Calculated properties

Cu2Te (space group P-3m1, No. 164) was studied in HSE06, where its computed minimum direct band gap equals 1.21 eV, its ρ_calc equals 6.67 g/cm³ and its E_hull (compound itself excluded from the hull) equals -10 meV per atom. In the lab, Cu2Te (hexagonal, P6/mmm) shows a density of 7.41 g/cm³ (calculated density).
ZnLi2SiTe4 (space group I-42m, No. 121) (temperature: 300, mass of: Li, mass: 63.5) was studied in Boltzmann equation in r2SCAN, with Li's mass set to 63.5, where its average lattice thermal conductivity at room temperature (BTE, r2SCAN) with the atomic mass of one element changed equals 3.42 W m⁻¹ K⁻¹, its phonon thermal conductivity κph in the highest-κ direction at room temperature, from the Boltzmann equation with r2SCAN and a modified mass for one element equals 4.09 W m⁻¹ K⁻¹, its lowest directional κL at room temperature (r2SCAN, phonon BTE, mass of one element altered) equals 2.08 W m⁻¹ K⁻¹, its ratio of maximum to minimum directional lattice thermal conductivity at room temperature from the Boltzmann transport equation with r2SCAN and an altered atomic mass for one element equals 1.97, its orientationally averaged lattice thermal conductivity κl at room temperature with monoisotopic elements and mass substitution on one species (Peierls–Boltzmann equation, r2SCAN) equals 3.53 W m⁻¹ K⁻¹ and its mean relative phonon linewidth at room temperature (BTE, r2SCAN, one element's mass changed) equals 1.34 %.
Within r2SCAN+rVV10, BaAg3Al2 (space group Cmcm) is found to have a ΔHf of -0.3 eV atom⁻¹.
Sc2GeTe (space group R-3m) was studied in r2SCAN, where its signed spin polarisation of the current (majority +, minority −) equals 0.00 %, its lowest plasma frequency ωp along any direction equals 2.07 eV, its maximum plasma frequency over all directions equals 2.23 eV, its ρλ equals 60.0 10⁻¹⁶ Ω m², its minimum ρλ over the transport axes equals 57.7 10⁻¹⁶ Ω m² and its ρλ figure of merit along the least favorable axis equals 65.3 10⁻¹⁶ Ω m².
The (1-12) surface plane of Zr3La2CaSr2O12 (space group P1, No. 1) was studied in r2SCAN, where its surface formation energy equals 1.2 J m⁻².
SrAl2SiO3N2 (space group P212121) was studied in AMSET without the carriers' screening of phonons (r2SCAN's bands fitted to HSE06's, with spin-orbit coupling), where its n-type carrier mobility at 600 K computed with AMSET equals 11 cm²/Vs, its maximum n-type power factor at 600 K (AMSET) equals 1.5 μW/(cm K²), its AMSET thermopower at n = 10¹⁹ cm⁻³ and T = 600 K equals -252 μV/K, its zT_max (n-type, 600 K, assumed κ_lat) equals 0.08, its μe (AMSET, 600 K, second-best axis) equals 11 cm²/Vs and its Fröhlich scattering rate for electrons in the pristine material at 600 K equals 394.2 per ps.
Within a thermal average over PBEsol's bands (fitted to HSE06's), wolframite-type WMgO4 (space group P2/c, No. 13) (carriers: holes) is found to have a HSE06 hole conductivity mass m*_cond of 3.305 m_e.
Within PBE0, ScCu2YTe4 (space group P2/m, No. 10) is found to have a computed minimum direct band gap of 1.93 eV, a computed band gap including spin-orbit coupling of 1.29 eV, a ρ_calc of 5.80 g/cm³ and an E_hull (compound itself excluded from the hull) of 23 meV per atom.
Within r2SCANh, zinc-blende BeTe is found to have a computed minimum direct band gap of 4.57 eV and a ρ_calc of 5.03 g/cm³. When it is measured, the smallest direct gap is 4.1 eV (zinc blende, 300 K, optical reflection) and the density is 5.09 g/cm³.
Within r2SCAN, SnCu2Te3 (space group Imm2, No. 44) is found to have a ρ_calc of 6.06 g/cm³, an E_hull (compound itself excluded from the hull) of 14 meV per atom, a cohesive energy Ec of 3.15 eV atom⁻¹ and an electronic DOS g(EF) of 0.07 per eV per atom. Experiment gives SnCu2Te3 (cubic, F-43m) a density of 6.29 g/cm³ (X-ray density, X-ray diffraction).
Within r2SCAN, LiNb2O5 (space group Cc) is found to have a max. atomic moment of 0.22 μ_B, a magnetic polarization J of 0.00 T and a magnetic energy difference ΔE = E_other − EFM (lowest-energy other order) of -10 meV per magnetic atom.
rhombohedral FeF3 was studied in r2SCAN, where its max. atomic moment equals 3.99 μ_B, its magnetic polarization J equals 0.00 T and its magnetic energy difference ΔE = E_other − EFM (lowest-energy other order) equals -188 meV per magnetic atom. Experimentally, it has an ordered moment of 4.45 μB (rhombohedral, for Fe, neutron diffraction) and a saturation magnetisation of 0.004 T (300 K).
The (10-12) surface plane of TaSc4N5 (space group P63/mmc, No. 194) was studied in r2SCAN, where its surface formation energy equals 2.5 J m⁻².
Within r2SCAN, MgBi3O7 (space group Pnma, No. 62) is found to have a root-mean-square band velocity at EF of 1.96 10⁵ m/s, an unscreened plasma frequency along a of 0.83 eV, an ωp (E ∥ b) of 2.56 eV and a plasma frequency for light polarized along c of 1.02 eV.
SnZrKF7 (space group Pmna, No. 53) was studied in PBE0, where its ΔHf equals -3.3 eV atom⁻¹.
calcite-type ScBO3 (space group R-3c, No. 167) was studied in HSE06, where its V/N equals 10 Å³ per atom. In experiments on ScBO3 (R-3c), the volume is 9.93 Å³/atom (diffraction).
Na2SiO3 (space group Cmc21, No. 36) was studied in the Bethe-Salpeter equation (on r2SCAN's bands), where its lowest singlet exciton binding energy from the Bethe–Salpeter equation equals 1.291 eV, its exciton singlet–triplet splitting equals 221.4 meV, its oscillator strength f of the lowest-energy bright exciton, maximized over light polarization equals 1.5 per nm³, its total oscillator strength of the lowest bright exciton equals 0.49 per nm³, its splitting between the lowest singlet and the first non-dark singlet equals 0.000 meV and its E(first bright exciton) − E(S1) equals 0.000 meV.
Within r2SCAN, the (112) surface plane of V2GdO4 (space group I41/amd, No. 141) is found to have a surface formation energy of 1.6 J m⁻².
The (111) surface plane of HfAg3Te4 (space group P-43m, No. 215) was studied in r2SCAN, where its surface formation energy equals 0.4 J m⁻².
The (100) surface plane of ZnCu2GeTe4 (space group Pmn21, No. 31) was studied in r2SCAN, where its surface formation energy equals 0.4 J m⁻².
BaCu2O2 (space group I41/amd) was studied in r2SCAN+rVV10 with independent particles and HSE06's gap, where its difference in optical absorption threshold between polarizations equals 0.65 eV, its electronic contribution to the relative permittivity at the independent-particle level equals 5.07, its theoretical maximum solar cell efficiency for a film 500 nm thick equals 7.1 % and its abs. coeff. (589 nm) equals 0.00 per μm.
Ag2CdGeS4 (space group Pmn21) was studied in HSE06, where its computed minimum direct band gap equals 1.79 eV. In experiments on Ag2CdGeS4 (Pna21), the band gap is 2.32 eV (UV/vis/NIR diffuse reflectance).
Sc5SeS4 (space group R-3m, No. 166) was studied in PBEsol with the coupling to phonons, where its electronic heat capacity coefficient γel equals 22.32 mJ/(mol K²).
Zn3In2Se6 (space group R3) was studied in r2SCAN, where its lattice contribution to the thermal conductivity at room temperature, maximized over direction (Boltzmann equation, r2SCAN functional) equals 4.37 W m⁻¹ K⁻¹.
Within r2SCAN, Ag15Pd2Sr2 (space group R-3m, No. 166) is found to have a V/N of 20 Å³ per atom.
Within PBEsol, the (110) surface plane of zinc-blende CoN (spin-paired calculation) is found to have an electron work function of 5.2 eV.
Ca2Li2Si5O13 (space group P-1, No. 2) was studied in r2SCAN, where its V/N equals 12 Å³ per atom.
Within DD-r2SCANH with spin-orbit coupling, GaMg2SbO6 (space group R3, No. 146) is found to have a computed bandgap energy of 5.8 eV.
WNa6P4 (space group P63mc, No. 186) was studied in AMSET without the carriers' screening of phonons (r2SCAN's bands fitted to HSE06's, with spin-orbit coupling), where its fraction of hole scattering due to polar phonons in the pure crystal at 600 K equals 86 %, its ratio of the maximum p-type power factor along the best axis to the worst-axis power factor at the same carrier concentration (AMSET, 600 K) equals 4.8, its doping-optimised p-type AMSET power factor along the most favourable axis at 600 K equals 10.3 μW/(cm K²), its AMSET-predicted p-type electrical conductivity at a carrier density of 10¹⁹ cm⁻³ and T = 600 K equals 2 S/cm and its μp from AMSET at 600 K and 10¹⁹ holes/cm³ equals 1 cm²/Vs.
Within Boltzmann equation in PET-OMat, on a structure that the potential relaxed and DFT didn't, MnBO3 (space group C2/c, No. 15) (temperature: 300) (remark: without scattering by spins) is found to have a BTE-calculated LTC along the b axis at room temperature using a machine-learning force field (MLFF) of 16.12 W m⁻¹ K⁻¹ and a lattice contribution to the c-axis thermal conductivity at room temperature from Boltzmann transport theory with a machine learning potential (MLP) of 7.26 W m⁻¹ K⁻¹.
Within HSE06, HfSr2O4 (space group P42/ncm, No. 138) (temperature: 300) is found to have a HSE06 lattice thermal conductivity κ_lat in the c direction at room temperature from the phonon Boltzmann equation of 1.37 W m⁻¹ K⁻¹.
Within r2SCAN, Cu2AgAsTe4 (space group I-4, No. 82) (temperature: 300) (remark: without scattering by electrons; metallic, and in good metals electrons carry most of the heat; the lattice part leaves out scattering by electrons, so may be too high) is found to have a lattice contribution to the thermal conductivity at room temperature, maximized over direction (Boltzmann equation, r2SCAN functional) of 2.43 W m⁻¹ K⁻¹, a direction-averaged phonon thermal conductivity of the isotopically pure crystal at room temperature from the Boltzmann transport equation with r2SCAN of 2.30 W m⁻¹ K⁻¹, a BTE-calculated LTC along the a axis at room temperature using r2SCAN of 2.43 W m⁻¹ K⁻¹, a κ_lat,b (300 K, BTE, r2SCAN) of 2.43 W m⁻¹ K⁻¹ and a κL,c(300 K) from DFT (r2SCAN) + phonon BTE of 2.01 W m⁻¹ K⁻¹.